Calculated properties

| crystal | symmetry | case | method | remark | result | observed |
|---|---|---|---|---|---|---|
| AtI7Pb4 | Cm, no. 8 | - | rVV10 | - | isotropic shear modulus μ (Hill approximation) 7.11 GPa; isotropic Young's modulus in the Voigt–Reuss–Hill (VRH) scheme 18.67 GPa; highest Gamma-point phonon wavenumber of the calculated cell 120.0 cm^-1; excess enthalpy over a mechanical mixture of P63mc PbAt2 and P63mc PbI2 0.306 meV/atom; Hill-averaged Poisson ratio 0.314; hole effective mass (harmonic mean over directions) 0.604 m₀ | - |
| cadmium chloride | P42/mnm, no. 136 | - | MACE-MPA-0 (machine-learned potential) | - | mean atomic volume 26.8 Å^3/atom | CdCl2 (R-3m): volume = 24.94 Å³/atom (diffraction) |
| CsI6LaLiNa | R3, no. 146 | - | WC | - | formation energy from the elements -1.58 eV/atom | - |
| Al2AsO8P | Cmmm, no. 65 | fixed Al2PSbO8 cell | HSE06 | - | computed direct band gap 2.828 eV | - |
| CdS4Zn3 | Amm2, no. 38 | - | r²SCAN | - | mean atomic volume 20.9 Å^3/atom | - |
| AgAsCu2Te4 | I-42m, no. 121 | biaxial ε_∥ = +0.8%, (001) plane | PET-OMAD-S (machine-learned potential) | - | lowest zone-centre optic mode frequency (negative when imaginary) 32.02 cm^-1 | - |
| HfO4Sn | Cmmm, no. 65 | - | HSE06 | - | computed VBM–CBM gap 4.12 eV | - |
| MgS2Zn | I-42d, no. 122 | - | HISS | - | computed direct band gap 4.511 eV | - |
| AlGeO3 | P-31m | at 2.5 GPa | r²SCAN | - | mean atomic volume 11.5 Å^3/atom | - |
| ZrTeH2 | R-3m | - | Hartree-Fock+SOC | - | computed VBM–CBM gap 5.36 eV | - |
| BiGa4P3 | P-43m, no. 215 | - | r²SCAN | - | lowest zone-centre optic mode frequency (negative when imaginary) 64.57 cm^-1; orientation-averaged phonon thermal conductivity at room temperature 19.62 W m-1 K-1; isotropic average of the lattice thermal conductivity tensor at room temperature in the absence of isotopic disorder 19.99 W m-1 K-1 | - |
| δ-gallium selenide | - | +2% axial strain in the [11-20] direction | CHGNet 0.3.0+D3(BJ) (machine-learned potential) | - | mean atomic volume 23.9 Å^3/atom | unstrained GaSe (P63mc): volume = 24.41 Å³/atom (diffraction) |
| Mo2RhNi | Pmmm | - | LDA | - | bulk modulus B_0 294 GPa | - |
| germanium arsenide | C2/m, no. 12 | - | HSE06+D3(BJ) | - | N(E) within ~0.4 eV of E_F 0.040 states/eV per atom | - |
| AlTi2 | Immm, no. 71 | - | PBEsol+DMFT | - | largest persistent d-electron local moment in the paramagnet 0.152 μ_B; largest instantaneous d-shell moment m_inst 1.663 μ_B; ratio of the quasiparticle effective mass to the band mass 1.187 | - |
| BFe6Ge2 | P-62m, no. 189 | - | HISS | doubtful: the cell isn't fully relaxed | magnetic moment per atom 1.86 μB/atom | - |
| Rb2YbCl4 | I4/mmm | - | PBEsol | - | formation energy from the elements -2.15 eV/atom | - |
| InN2Sc | Pmma, no. 51 | - | rev-vdW-DF2 | doubtful | hole effective mass (harmonic mean over directions) 0.759 m₀ | - |
| Sn8GeSi | I-4 | - | MACE-MPA-0 (machine-learned potential) | - | bulk modulus B_0 39 GPa | - |
| Cl6CsMoNa | P312, no. 149 | biaxial ε_∥ = +2.4%, (0001) plane | PBEsol+DMFT | - | largest persistent d-electron local moment in the paramagnet 1.856 μ_B; largest instantaneous d-shell moment m_inst 2.250 μ_B | - |
| nickel stannate | R-3, no. 148 | uniaxially strained by -2.25% along [11-20], zero transverse strain | r²SCAN+rVV10 | - | maximum spin magnetic moment on a single atom 1.688 μ_B | - |
| CdThF6 | Fm-3m | on the lattice of CaThF6 | PBEsol | - | static dielectric constant ε_0 5.6 | - |
| Ge7Si3 | R3m, no. 160 | biaxial ε_∥ = +1%, (0001) plane | PBEsol | without LO-TO splitting | highest optical phonon frequency at Γ 455 cm^-1 | - |
| As4BGa2In | Cm, no. 8 | - | PET-OMat-S (machine-learned potential) | - | formation energy from the elements -0.07 eV/atom | - |